Simulation summary

When Zn2SSe in P63mc, #186 (ε_biax = +3% in the (0001) plane, all other strains zero) is calculated with DFT (PBE), the average nearest-neighbour interatomic distance is 2.429 angstrom, the shortest S–X distance (X in the first shell) is 2.379 angstrom and the longest S bond length in the first coordination shell is 2.456 angstrom.
When VTiW2O8 in Cmm2, #35 is calculated with DFT (PBEsol), the density of electronic states g(E) within roughly 0.4 eV on either side of the Fermi level is 0.413 states/eV per atom.
When Ru3Cu in R-3m, #166 (keeping the CuAl3 lattice) is calculated with DFT (PBE), the density of electronic states g(E) within roughly 0.2 eV on either side of the Fermi level is 1.098 states/eV per atom.
When HfN in P63/mmc, #194 (-1% (0001) biaxial strain) is calculated with r2SCAN meta-GGA (remark: doubtful: it includes the strain energy of another functional's geometry), the elastic strain energy is 6.051 meV per atom.
When Cu2HfZr in Pmma, #51 is calculated with PET-OMat-S (machine-learned potential), the formation energy per atom is -0.14 eV atom⁻¹.
When HgSr3 in Fm-3m, #225 (keeping the Sr3In lattice) is calculated with PW91, the computed energy band gap is 0.00 eV.
When rock-salt YbSe in Fm-3m (+2% biaxial strain in the (001) plane) is calculated with DFT (PBEsol) (remark: without LO-TO splitting), the highest-frequency Γ mode without LO–TO splitting is 145 cm-1.
When zinc-blende ZnS in F-43m (-1.2% biaxial strain in the (001) plane) is calculated with DFT (PBEsol), the volume is 19.0 Å3/atom. As measured, unstrained ZnS (F-43m) has a volume of 19.84 Å³/atom (diffraction).
We ran DFT (PBEsol) on HfVO4 in I-4m2 (started as F222) and found that its density of electronic states g(E) within roughly 0.2 eV on either side of the Fermi level is 0.553 states/eV per atom, its degree of spin polarisation around EF is 94.30 %, its maximum spin magnetic moment on a single atom is 0.996 Bohr magnetons and its energy relative to the I-4m2 phase is 0.00 meV per atom.
When InGaAlP3 in P3m1 is calculated with DFT (PBEsol), the conduction-band effective mass is 0.13 m₀.
We ran DFT (PBE) on NiAgBaP2 in I-4m2, #119 and found that its density of electronic states g(E) within roughly 0.2 eV on either side of the Fermi level is 0.632 states/eV per atom.
We ran SCAN on B2 MgLa and found that its volume is 31.3 Å3/atom. In the lab, it shows a volume of 31.05 Å³/atom (diffraction).
When PtSSe in P3m1, #156 (P3m1 ordering, 38% unlike pairs) is calculated with PBE+D3(BJ), the relative energy taking the P3m1 atomic ordering with 25% unlike-species pairs as zero is 2.785 meV per atom.
We ran DFT (PBEsol) on CaCu5-type Co5La in P6/mmm, #191 and found that its net magnetic moment μ is 1.12 Bohr magnetons per atom. Experimentally, it has a saturation moment per atom of 1.41 μB (4.2 K, magnetization).
We ran PET-MAD-S 1.6 (machine-learned potential) on Y2Ga3Sb5 in Imm2, #44 (remark: doubtful: it relaxed to a cell whose proportions differ from the given one's by over 8%) and found that its K0 is 39 GPa.
We ran DFT-LDA on a two-dimensional structure of BP (remark: without LO-TO splitting) and found that its highest-frequency Γ mode without LO–TO splitting is 991 cm-1.